crystal	symmetry	case	theory	result	experiment
monoclinic Pt$_{3}$Cd$_{4}$	C2/m, monoclinic	-1.5% biaxial strain in the (001) plane	PBEsol	density of states at the Fermi energy 0.418 states/eV per atom	-
hcp copper	P6$_{3}$/mmc, hexagonal	-	r²SCAN	atomic volume 11.5 Å^3/atom	Cu (Fm-3m): volume = 11.60 Å³/atom (diffraction)
orthorhombic GeSi$_{2}$O$_{6}$	C222, orthorhombic	-1% uniaxial strain along [001]	LDA	atomic volume 14.4 Å^3/atom	-
orthorhombic Pb$_{3}$HfNb$_{2}$O$_{9}$	Cmmm, orthorhombic	-2.4% biaxial strain in the (001) plane	PBE	mean density of states in a window of roughly ±0.4 eV centred on E$_{F}$ 0.301 states/eV per atom; average in-plane stress (tensile positive) -9.307 GPa	-